At the r2SCAN+rVV10 level, tetragonal La2ZnBi4 [P-4m2] shows an elongation of the equilibrium morphology of 1.02, a flatness of the minimum-surface-energy crystal shape of 1, an area fraction of the dominant facet family in the Wulff shape of 26 %, a mean surface energy of the equilibrium morphology of 0.842 J/m², a ΔEf (5 nm particle) of -0.579 eV atom⁻¹ and an equilibrium morphology sphericity of 0.97.
At the r2SCAN+rVV10 level, the (001) tetragonal CaWO4 surface [I4_1/a] shows a semilocal EA of 3.34 eV and a depth of the valence band maximum below the vacuum level in semilocal DFT of 7.91 eV.
According to r2SCAN+U+rVV10, rutile MoO2 [P42/mnm] has a mean atomic volume of 11.5 Å³/atom. When MoO2 (P42/mnm) is measured, the volume is 11.02 Å³/atom (diffraction).
At the r2SCAN+rVV10 level, orthorhombic Th3Ni [Cmcm] shows a mean atomic volume of 26.5 Å³/atom.
According to r2SCAN, the (0001) rhombohedral Hf2C surface [R-3m] (slab: large) has an adsorption energy E_ads of H at the r2SCAN level of -1.563 eV.
According to r2SCAN, Y4Se3S [R-3m] has an enthalpy of formation of -2.07 eV atom⁻¹.
At the r2SCAN level, Y16Rh15Cd [Fm-3m] shows a density ρ of 7.88 g/cm³, a decomposition energy (negative if stable) of 13 meV per atom, a cohesive energy of the solid of 5.47 eV atom⁻¹ and a density of states at the Fermi level of 0.43 per eV per atom.
According to r2SCAN, In2SeS2 [I41md] has an elastic shear modulus of 12 GPa and a Young's modulus of 30 GPa.
According to HSE06, orthorhombic Cs2SnP2 [Ibam] has a theoretical E_gap of 2.07 eV.
At the r2SCAN+U level, triclinic SrLu7W8O32 [P1] shows an elastic shear modulus of 71 GPa and a Young's modulus of 185 GPa.
According to r2SCAN0, monoclinic Sc8MoSi7O28 [Cm] (remark: the magnetic order is undecided) has a net spin moment of 0.05 μB per atom.
At the r2SCAN level, cubic InZr7N8 [Fm-3m] shows an elastic shear modulus of 138 GPa and a Young's modulus of 349 GPa.